First-principles data

We ran r2SCAN on NbRu4Al3 in Pmmm and found that its modulus of elasticity in shear is 117 GPa, its elastic modulus is 299 GPa, its Poisson's ratio σ is 0.28, its calculated density is 8.61 g/cc, its modulus of hydrostatic compression is 229 GPa and its elastic anisotropy index Aᵁ is 0.03.
When VCuAl2 in P4/mmm is calculated with r2SCAN, the modulus of elasticity in shear is 71.0 GPa, the elastic modulus is 179 GPa, the Poisson's ratio σ is 0.26, the calculated density is 5.13 g/cc, the modulus of hydrostatic compression is 122 GPa and the elastic anisotropy index Aᵁ is 3.7.
When AgFeF5 in C2/c is calculated with r2SCAN+U, the modulus of elasticity in shear is 21.3 GPa, the elastic modulus is 51.7 GPa, the Poisson's ratio σ is 0.21, the calculated density is 4.33 g/cc, the modulus of hydrostatic compression is 28.4 GPa and the elastic anisotropy index Aᵁ is 15.
When Mn2Co in Pnma is calculated with r2SCAN, the modulus of elasticity in shear is 58.2 GPa, the elastic modulus is 149 GPa, the Poisson's ratio σ is 0.28, the calculated density is 7.36 g/cc, the modulus of hydrostatic compression is 110 GPa and the elastic anisotropy index Aᵁ is 2.8.
We ran r2SCAN on Co2NiRhAl4 in R-3m and found that its modulus of elasticity in shear is 110 GPa, its elastic modulus is 273 GPa, its Poisson's ratio σ is 0.24, its calculated density is 6.61 g/cc, its modulus of hydrostatic compression is 176 GPa and its elastic anisotropy index Aᵁ is 0.42.
In experiments on CePO4 (P21/c), the shear modulus is 58 GPa (polycrystal), the Young's modulus is 150 GPa (polycrystal), the density is 5.22 g/cm³ (monazite) and the bulk modulus is 121 GPa (polycrystal). When monazite cerous phosphate is calculated with r2SCAN+U, the modulus of elasticity in shear is 55.3 GPa, the elastic modulus is 144 GPa, the Poisson's ratio σ is 0.30, the calculated density is 5.16 g/cc, the modulus of hydrostatic compression is 117 GPa and the elastic anisotropy index Aᵁ is 0.53.
When TiNiIrAl in F-43m is calculated with r2SCAN, the modulus of elasticity in shear is 88.3 GPa, the elastic modulus is 233 GPa, the Poisson's ratio σ is 0.32, the calculated density is 10 g/cc, the modulus of hydrostatic compression is 211 GPa and the elastic anisotropy index Aᵁ is 1.3.
When NiNb2O6 in P1 is calculated with r2SCAN+U, the modulus of elasticity in shear is 75.4 GPa, the elastic modulus is 196 GPa, the Poisson's ratio σ is 0.30, the calculated density is 5.53 g/cc, the modulus of hydrostatic compression is 159 GPa and the elastic anisotropy index Aᵁ is 0.84.
When K2NaLuF6 in Fm-3m is calculated with r2SCAN, the modulus of elasticity in shear is 24.3 GPa, the elastic modulus is 61.6 GPa, the Poisson's ratio σ is 0.27, the calculated density is 4.01 g/cc, the modulus of hydrostatic compression is 44.0 GPa and the elastic anisotropy index Aᵁ is 0.74.
When C10H12I4N2Pb in P21/c is calculated with r2SCAN+rVV10, the modulus of elasticity in shear is 5.5 GPa, the elastic modulus is 14.7 GPa, the Poisson's ratio σ is 0.34, the calculated density is 3.37 g/cc, the modulus of hydrostatic compression is 15.3 GPa and the elastic anisotropy index Aᵁ is 0.57.
When MnPt5Sb in P4/mmm is calculated with r2SCAN, the modulus of elasticity in shear is 72.6 GPa, the elastic modulus is 194 GPa, the Poisson's ratio σ is 0.34, the calculated density is 16.2 g/cc, the modulus of hydrostatic compression is 196 GPa and the elastic anisotropy index Aᵁ is 0.36.
When Ag2HgSiTe4 in I-42m is calculated with r2SCAN+rVV10, the modulus of elasticity in shear is 13.8 GPa, the elastic modulus is 37.7 GPa, the Poisson's ratio σ is 0.37, the calculated density is 6.40 g/cc, the modulus of hydrostatic compression is 47.8 GPa and the elastic anisotropy index Aᵁ is 0.87.
We ran r2SCAN+rVV10 on C10H10CoI in Cmcm and found that its modulus of elasticity in shear is 6.0 GPa, its elastic modulus is 15.2 GPa, its Poisson's ratio σ is 0.27, its calculated density is 2.22 g/cc, its modulus of hydrostatic compression is 10.8 GPa and its elastic anisotropy index Aᵁ is 0.87.
Measurements on PdBi2 (froodite, C2/m) find a density of 11.5 g/cm³ (synthetic, measured). We ran r2SCAN+rVV10 on PdBi2 in Fm-3m and found that its modulus of elasticity in shear is 23.2 GPa, its elastic modulus is 63.9 GPa, its Poisson's ratio σ is 0.38, its calculated density is 11.2 g/cc, its modulus of hydrostatic compression is 86.7 GPa and its elastic anisotropy index Aᵁ is 0.77.
When MgGa2S4 in R-3m is calculated with r2SCAN+rVV10, the modulus of elasticity in shear is 24.4 GPa, the elastic modulus is 61.5 GPa, the Poisson's ratio σ is 0.26, the calculated density is 3.36 g/cc, the modulus of hydrostatic compression is 38.6 GPa and the elastic anisotropy index Aᵁ is 1.5.
When AgScSe2 (orthorhombic, AgErSe2 type, P212121) is measured, the density is 5.33 g/cm³ (X-ray density). When AgScSe2 in P-3m1 is calculated with r2SCAN, the modulus of elasticity in shear is 22.0 GPa, the elastic modulus is 59.5 GPa, the Poisson's ratio σ is 0.36, the calculated density is 5.92 g/cc, the modulus of hydrostatic compression is 68.6 GPa and the elastic anisotropy index Aᵁ is 1.2.
When La4Ir2Te in R-3m is calculated with r2SCAN+rVV10, the modulus of elasticity in shear is 21.3 GPa, the elastic modulus is 55.0 GPa, the Poisson's ratio σ is 0.29, the calculated density is 8.09 g/cc, the modulus of hydrostatic compression is 40.8 GPa and the elastic anisotropy index Aᵁ is 1.1.
We ran r2SCAN+rVV10 on Sr2Ca2Bi2S in I4/mmm and found that its modulus of elasticity in shear is 27.0 GPa, its elastic modulus is 65.9 GPa, its Poisson's ratio σ is 0.22, its calculated density is 4.99 g/cc, its modulus of hydrostatic compression is 39.2 GPa and its elastic anisotropy index Aᵁ is 0.61.
We ran r2SCAN on Sr2ZrIr4Ge3 in P-4m2 and found that its modulus of elasticity in shear is 56.3 GPa, its elastic modulus is 147 GPa, its Poisson's ratio σ is 0.31, its calculated density is 10.6 g/cc, its modulus of hydrostatic compression is 129 GPa and its elastic anisotropy index Aᵁ is 0.17.
When Y2Ge5 in Pmmn is calculated with r2SCAN, the modulus of elasticity in shear is 54.2 GPa, the elastic modulus is 133 GPa, the Poisson's ratio σ is 0.22, the calculated density is 6.10 g/cc, the modulus of hydrostatic compression is 79.3 GPa and the elastic anisotropy index Aᵁ is 0.23.
We ran r2SCAN on SrAuIn2 in Cmcm and found that its modulus of elasticity in shear is 27.9 GPa, its elastic modulus is 71.1 GPa, its Poisson's ratio σ is 0.27, its calculated density is 8.37 g/cc, its modulus of hydrostatic compression is 50.3 GPa and its elastic anisotropy index Aᵁ is 0.75.
When Hf6FeTe2 in P-62m is calculated with r2SCAN, the modulus of elasticity in shear is 69.4 GPa, the elastic modulus is 176 GPa, the Poisson's ratio σ is 0.27, the calculated density is 12.5 g/cc, the modulus of hydrostatic compression is 127 GPa and the elastic anisotropy index Aᵁ is 0.18.
We ran r2SCAN on SrNi5Ge2 in Immm and found that its modulus of elasticity in shear is 57.1 GPa, its elastic modulus is 148 GPa, its Poisson's ratio σ is 0.29, its calculated density is 7.50 g/cc, its modulus of hydrostatic compression is 118 GPa and its elastic anisotropy index Aᵁ is 0.58.
We ran r2SCAN on TaRhPt2 in Amm2 and found that its modulus of elasticity in shear is 114 GPa, its elastic modulus is 303 GPa, its Poisson's ratio σ is 0.32, its calculated density is 18.4 g/cc, its modulus of hydrostatic compression is 288 GPa and its elastic anisotropy index Aᵁ is 0.21.